DFT results

r2SCAN predicts that scheelite-type LiYbF₄ has an atomic volume of 12 Å³ per atom. Experimentally, it has a volume of 11.63 Å³/atom (diffraction).
PBE gives CoCl2 in P21/c an atomic volume of 19 Å³ per atom. Experiment gives CoCl2 (R-3m) a volume of 21.09 Å³/atom (diffraction).
r2SCAN gives YbBe2N2 in P-3m1 an atomic volume of 9 Å³ per atom.
r2SCAN gives Rb4CO2(C2O4)2 in P2/m an atomic volume of 16 Å³ per atom.
r2SCAN gives SrAg4In4 in P4/nbm an atomic volume of 25 Å³ per atom.
r²SCAN+rVV10 predicts that K₂Na₂O(O₂) in Immm has an atomic volume of 17 Å³ per atom.
PBE predicts that V₅CP₃ in P6₃/mcm has an atomic volume of 12 Å³ per atom.
r²SCAN+U predicts that KYVO₄ in P4/nmm has an atomic volume of 13 Å³ per atom.
r2SCAN gives ThN₂ in I4/mmm an atomic volume of 13 Å³ per atom.
r2SCAN predicts that SrPdGe in P213 has an atomic volume of 24 Å³ per atom.
r²SCANh gives Li₂CaSiS₄ in I4̄2m an atomic volume of 19 Å³ per atom.
r²SCAN+rVV10 predicts that CuGaBr₄ in P4̄2c has an atomic volume of 28 Å³ per atom.
PBE gives Zr₂Al in I4/mmm an atomic volume of 21 Å³ per atom.
r2SCAN predicts that HfTa₄C₅ in I4/m has an atomic volume of 11 Å³ per atom.
r²SCAN+U gives Cs₂LiVF₆ in P3̄m1 an atomic volume of 17 Å³ per atom.
r2SCAN predicts that Li₇Mn₃N₆ in P3̄1m has an atomic volume of 8 Å³ per atom.